Calculated properties

With optB88-vdW, we obtain for GaTi$_2$C (11$\bar{2}$0) (R3m) (6.1-Å-thick slab) (remark: doubtful: it includes the strain energy of another functional's geometry) a surface energy of 2.46 J/m².
Calculations on MnW$_2$Ti (110) (F$\bar{4}$3m) (10.8-Å-thick slab) with DFT (r2SCAN) yield a net moment of 0.33 μB per atom.
With hybrid DFT (HSE06), we obtain for C substituting for Se in chalcopyrite CuGaSe2 (I-42d) (1 in 20) a calculated widest gap near the Fermi level of 0.958 eV and a calculated gap between filled and empty levels of 0.324 eV. As measured, undoped CuGaSe2 (I-42d) has a band gap of 1.68 eV (bulk).
Calculations on Co$_5$Fe$_2$Ge (100) (Pbam) (9.7-Å-thick slab) with DFT (PBEsol) yield a work function of 4.32 eV.
Calculations on CrKO$_2$ (11$\bar{2}$0) (P6$_3$/mmc) (4.6-Å-thick slab) with DFT (r2SCAN) (remark: not the ground state) yield an ionization potential of 2.19 eV.
With HISS, we obtain for ordered Mg$_{0.75}$Zn$_{0.25}$O (010) (Cm) (4.9-Å-thick slab) an ionization potential of 7.01 eV.
Calculations on substitutional aluminum on the manganese site in MnMg$_2$O$_3$ (Immm) (1 in every 6 substituted) with hybrid DFT (HSE06) (remark: doubtful: the moment doesn't fit the electron count, so bands are partly filled on this k-mesh) yield a calculated widest gap near the Fermi level of 2.422 eV, a calculated gap between filled and empty levels of 0.000 eV, a net spin moment of the cell of 4.25 μB and a largest spin moment on one atom of 4.524 μB.
With DFT (r2SCAN), we obtain for Cu$_3$Ni$_8$ (100) (C2/m) (11.3-Å-thick slab) a net moment of 0.50 μB per atom.
With HISS, we obtain for a (10$\bar{1}$0)-cut slab of Al$_3$PdY$_3$Si$_2$ (~12 Å thick, indexed on the ordered crystal's axes) a calculated band gap of 0.00 eV.
With hybrid DFT (HSE06), we obtain for BiZn$_2$Ba$_4$Sb$_3$ (Cm) a density of 5.615 g/cm³, a mean distance to the nearest neighbour of 3.082 Å, a lattice constant a of 18.04 Å, a lattice constant b of 4.809 Å, a lattice constant c of 8.552 Å and a β of the conventional cell of 90.25 °.
Calculations on Ti4Ag3 (I4/mmm) with DFT (r2SCAN) yield a lattice constant a of 2.909 Å and a lattice constant c of 28.31 Å.
With DFT (r2SCAN), we obtain for ordered Mg$_{0.2}$Hg$_{0.8}$S$_{0.2}$Te$_{0.7}$Se$_{0.1}$ (Pm) a volume of 32.5 Å³ per atom.
Calculations on substitutional oxygen on the sulfur site in CdAg$_2$SiS$_2$Se$_2$ (Fmm2) (1 in every 8 substituted) with DFT (r2SCAN) yield a lattice constant a of 7.853 Å, a lattice constant b of 8.125 Å, a lattice constant c of 11.70 Å, a mean distance from the doped site to its nearest neighbour of 1.627 Å and a change in volume per atom of -2.583 %.
With r²SCAN+D3(BJ), we obtain for substitutional arsenic on the phosphorus site in wurtzite-derived Mg$_2$PN$_3$ (25% As doping) a calculated widest gap near the Fermi level of 4.040 eV and a calculated gap between filled and empty levels of 4.040 eV. When undoped Mg2PN3 (Cmc21) is measured, the band gap is 5.3 eV (powder, N K-edge X-ray emission and absorption spectroscopy).
Calculations on Ni substituting for Co (12-fold site) in Ti4Co7Ge3Si3 (R3m) (1 in 14) with DFT (LDA) yield a density of states within about 0.4 eV of the Fermi level of 0.762 states/eV per atom.
Calculations on a neutral Mo vacancy (site 3 of 5) in WMo14Al (P4/mmm) (32-atom cell, from the pure elements) with r²SCAN+SOC yield a defect formation energy of 3.74 eV.